Calculated properties

| compound | space group | case | method | remark | result | measured |
|---|---|---|---|---|---|---|
| cubic NiAg intermetallic | Pm-3m | - | PBEsol | - | unit-cell parameter a 2.996 angstrom; volumetric mass density 10.29 g/cm3; average nearest-neighbor distance 2.595 angstrom; min. internuclear distance 2.595 angstrom | - |
| Ag2Sb2Te3Se | I4/mmm | - | SevenNet-l3i5 (machine-learned potential) | - | ΘD (elastic) 174.9 K | - |
| tetragonal HfZrTi2N4 (hafnium zirconium titanium nitride) | I-4m2 | point defect V_Ti[0] (site 1 of 2), 32-atom cell, from the pure elements | PBE | - | defect formation enthalpy ΔHf 2.4 eV | - |
| Pb1 S1 Se1 Sn1 | - | point defect Pb_Se[0] in a sheet, 36-atom cell, from the pure elements | LDA | - | defect formation enthalpy ΔHf 2.7 eV | - |
| rutile MnF2 | P42/mnm | Bi substituting for Mn, 1 in 8 | PBEsol+U | doubtful: the run may have ended in a false, metastable or unconverged electronic or spin state | net spin magnetization integrated over the cell 4 Bohr magnetons | - |
| trigonal S1 Se1 Zr1 | P3m1 | point defect V_S[0] (site 1 of 3), 36-atom cell, from the pure elements | r²SCAN+rVV10 | doubtful: it includes the strain energy of another functional's geometry | defect formation enthalpy ΔHf 4.2 eV | - |
| orthorhombic Ge1 Mg2 O8 Si1 Zn2 | Imm2 | - | rigid-ion Morse (force field) | - | mean atomic volume 10 Å³/atom | - |
| Y2CoAgBi2 | R3m | Hf substituting for Y (next to 1 Co), 1 in 8 | PET-OMAD-S (machine-learned potential) | - | substitutional energy 1.4 eV | - |
| tetragonal ordered Hf0.5Zr0.5N | P4/mmm | - | PBE | - | lowest zone-center optical phonon frequency (negative if imaginary) 171.7 cm-1 | - |
| Hg2MgS2Se | I-4m2 | (100) surface, 8.4 Å film | HSE03 | - | calculated lowest direct bandgap 1.720 eV | - |
| monoclinic Ga3 Se1 Te2 | Cm | ultrathin sheet, 2 layers | LDA | doubtful | conduction band minimum below the vacuum level 4.2 eV | - |
| rhombohedral W6Mo intermetallic | R-3 | (11-20) facet, 17.9 Å film | PW91 | - | vacuum work function 4.0 eV | - |
| orthorhombic PtGe(001) | - | 12.1 Å film | r2SCAN | - | DOS near EF (about ±0.2 eV) 0.309 states/eV per atom | - |
| W2S5O | I4/mmm | - | PET-OMAD-S (machine-learned potential) | doubtful: the cell and its end members may not have kept one structure | E_mix (ref. WO3 and WS3, both Pm-3m) 16.26 meV atom⁻¹ | - |
| cubic Na3SbSe4(001) | - | 14.8 Å film | PBE | - | E_vac − E_VBM 5.6 eV | - |
| orthorhombic Cd8 S1 Se1 Te6 | Pmm2 | - | Stillinger-Weber (force field) | - | G_Hill 22.34 GPa; Young's modulus E in the Hill approximation 57.55 GPa; Poisson's ratio (Voigt–Reuss–Hill average) 0.288; longitudinal sound velocity vl (polycrystalline) 3.605 km/s; speed of sound (shear waves, polycrystal) 1.966 km/s; ΘD (elastic) 205.8 K | - |
| orthorhombic PbCd4Se5 (lead cadmium selenide) | Imm2 | (100) facet, 6.6 Å film | PBE | - | E_surf 0.2 J m⁻² | - |
| trigonal Al1 B1 P2 | P3m1 | point defect Sc_Al, 1 in 9 | PBE0 | - | calculated largest spacing between adjacent energy levels near the Fermi level 1.767 eV; calculated ε(lowest unoccupied) − ε(highest occupied) 1.767 eV | - |
| tetragonal WSi2(001) | I4/mmm | 3.9 Å film | rev-vdW-DF2 | - | DOS near EF (about ±0.2 eV) 1.049 states/eV per atom | - |
| L11 CoPt | R-3m | Zn substituting for Co, 25% Zn | PBE | - | DOS near EF (about ±0.4 eV) 1.113 states/eV per atom; spin polarisation near the Fermi level -58.07 %; net spin magnetization integrated over the cell 5.811 Bohr magnetons; maximum site-projected spin moment 1.776 Bohr magnetons | - |
| trigonal Ge1 Mg1 N2(11-20) | P3m1 | 8.0 Å film | HSE06@PBE | - | calculated band gap 2.1 eV | Ge1 Mg1 N2 (Pna21): band gap = 4.28 eV (film, optical transmittance) |
| cubic LuReNiAl intermetallic | F-43m | point defect Ni_Lu[0], 32-atom cell, from the pure elements | PBE | doubtful: it includes the strain energy of another functional's geometry | defect formation enthalpy ΔHf -0.9 eV | - |
| trigonal ordered TaS0.5Se1.5 | P3m1 | - | BLYP | doubtful | DOS near EF (about ±0.4 eV) 0.661 states/eV per atom | - |
| trigonal Al3 In3 P2 Sb4 | P3m1 | - | PBE | - | unit-cell parameter a 4.377 angstrom; lattice constant c 21.59 angstrom | - |
| monoclinic ordered Si0.75Ge0.25O2 | C2 | point defect V_O[0] (site 3 of 4), 48-atom cell, from the pure elements | PBE+D3(BJ) | doubtful: it includes the strain energy of another functional's geometry | defect formation enthalpy ΔHf 5.0 eV | - |
| tetragonal CuInSn2P4 (copper indium tin phosphide) | I-4 | - | PW91 | - | calculated largest spacing between adjacent energy levels near the Fermi level 0.239 eV; calculated ε(lowest unoccupied) − ε(highest occupied) 0.239 eV | - |
| HfTi2NbN4 | P3m1 | Bi substituting for Ti (site 1 of 2), 1 in 8 | WC | - | DOS near EF (about ±0.4 eV) 0.407 states/eV per atom | - |
| tetragonal IrCuAl4 intermetallic | I422 | - | MACE-MPA-0 (machine-learned potential) | without LO-TO splitting | highest phonon wavenumber at q = 0 (without LO–TO splitting) 345 cm-1 | - |
| hexagonal KHgAs (potassium mercury arsenide) | P63/mmc | point defect V_As[0], 24-atom cell, from the pure elements | PET-OMat-S+D3(BJ) (machine-learned potential) | - | defect formation enthalpy ΔHf 1.1 eV | - |
| Bi-I(10-11) | - | 15.1 Å film | PBE | doubtful | DOS near EF (about ±0.2 eV) 0.237 states/eV per atom | - |
| Ti2CN | R-3m | neutral O interstitial, 28-atom cell, from the pure elements | MACE-MPA-0 (machine-learned potential) | - | defect formation enthalpy ΔHf 1.6 eV | - |
| cubic ordered Si0.625Ge0.375 | P-43m | - | PW91 | - | calculated band gap 0.7 eV | - |